With hybrid DFT (HSE06), we obtain for ordered CuIn0.5Al0.5S2 in I-42m (-4.5% strain applied along the [001] axis) a computed bandgap of 1.73 eV.
Calculations on ordered Sc0.6Ga0.4N in R-3m with r2SCAN0 yield a computed minimum direct band gap of 3.802 eV.
Calculations on Mg3Cu6AlGa2 in C2/m with DFT (PBEsol) yield a formation energy of -0.12 eV/atom.
With GW (G₀W₀@r2SCAN), we obtain for indium phosphide in P4_2/mnm a computed bandgap of 1.49 eV. Experiment gives InP (F-43m) a band gap of 1.3 eV (300 K).
With r2SCAN+D3(BJ), we obtain for InAlSe2Te in Cm a formation energy of -0.62 eV/atom.
Calculations on Cd2Ge in Fm-3m with DFT (r2SCAN) yield a lowest Γ-point phonon frequency excluding acoustic modes (imaginary reported as negative) of 97.03 cm⁻¹.
With DFT (r2SCAN), we obtain for corundum-type vanadium sesquioxide a unit cell dimension a of 4.973 Å, a c lattice constant of 14.01 Å, a calculated density of 4.976 g cm⁻³, a mean nearest-neighbour distance of 1.970 Å, a minimum first-shell coordination distance d_min of O of 1.970 Å and a maximum distance from O to its first-shell neighbors of 2.065 Å. In the lab, it shows a = 4.952, c = 14.005 Å (corundum, 298 K) and a density of 4.87 g/cm³ (corundum, given as specific gravity).
With r2SCAN+D3(BJ), we obtain for alpha-PbO2-type calcium chloride (remark: doubtful: it includes the strain energy of another functional's geometry) an energy difference ΔE with respect to the Pnnm phase of -1.98 meV per atom.
Calculations on ZrSnS2Se2 in Imm2 with DFT (PBEsol) yield a modulus of rigidity (Hill average) of 18.89 GPa, a Young's modulus (Voigt–Reuss–Hill average) of 47.81 GPa, a ν_H of 0.266, a longitudinal acoustic velocity (polycrystalline average) of 3.491 km/s, a polycrystalline transverse sound velocity of 1.973 km/s and a Debye temperature (elastic) of 224.5 K.
Calculations on ordered In0.5Al0.25Ga0.25S in P1 with PET-OMAD-S (machine-learned potential) yield a modulus of rigidity (Hill average) of 19.36 GPa, a Young's modulus (Voigt–Reuss–Hill average) of 48.39 GPa, a ν_H of 0.249, a longitudinal acoustic velocity (polycrystalline average) of 3.775 km/s, a polycrystalline transverse sound velocity of 2.181 km/s and a Debye temperature (elastic) of 252.8 K.
With hybrid DFT (HSE06), we obtain for In2B3P4As in R3m a computed bandgap of 0.00 eV.
Calculations on NbTiSi in I4/mmm (at the lattice parameters of HfTiSi) with PET-MAD-S 1.6 (machine-learned potential) yield a lowest Γ-point phonon frequency excluding acoustic modes (imaginary reported as negative) of 103.2 cm⁻¹.
Calculations on Y6C2NO3 in C2/m with DFT (r2SCAN) yield a formation energy of -2.23 eV/atom.
With DFT (r2SCAN), we obtain for GaAl2N3 in I4/mmm (+0.8% isotropic strain within the (001) plane) an ε_⊥ (normal to the (001) plane) of -0.672 %.
Calculations on barium titanate in R-3 with rigid-ion Morse (force field) yield a mean atomic volume of 14.9 Å³ per atom. Experiment gives BaTiO3 (R3m) a volume of 12.83 Å³/atom (diffraction).
Calculations on HgAlSbTe in R3m with PET-OMAD-S+D3(BJ) (machine-learned potential) yield a lowest Γ-point phonon frequency excluding acoustic modes (imaginary reported as negative) of 18.18 cm⁻¹.
Calculations on CaInP in P3m1 with DFT (r2SCAN) (remark: without LO-TO splitting) yield a highest phonon wavenumber at q = 0 (without LO–TO splitting) of 254 cm⁻¹.
Calculations on CdSbI in P2_1/m with PET-OMAD-S+D3(BJ) (machine-learned potential) (remark: doubtful) yield a mean atomic volume of 35.2 Å³ per atom.
With DFT (r2SCAN), we obtain for LaSc3InN5 in Imm2 an orientationally averaged effective hole mass (harmonic average) of 0.558 m_0.
With DFT (PBEsol), we obtain for NbV2Si in Ama2 a calculated density of 6.684 g cm⁻³, a mean nearest-neighbour distance of 2.433 Å, a unit cell dimension a of 4.836 Å, a unit cell dimension b of 6.776 Å, a c lattice constant of 6.760 Å and an average V-site bond length (14 nearest neighbors) of 2.786 Å.
Calculations on ordered AlI0.5Br0.5 in C2/m (at the lattice parameters of Ga2IBr) with rVV10 (remark: without LO-TO splitting) yield a highest phonon wavenumber at q = 0 (without LO–TO splitting) of 508 cm⁻¹.
With hybrid DFT (HSE06), we obtain for BaSrBiVO6 in R3 (at the lattice parameters of BaSrBiSbO6) a computed bandgap of 3.04 eV.
Calculations on AsSBr in P21/m with vdW-DF3-opt1 yield a formation energy of -0.48 eV/atom.
Calculations on SrLaCuIn in F-43m with hybrid DFT (HSE06) yield an electronic DOS in a window of about ±0.2 eV centered on the Fermi energy of 0.655 states/eV per atom and a mean Fermi speed of 4.371 10⁵ m/s.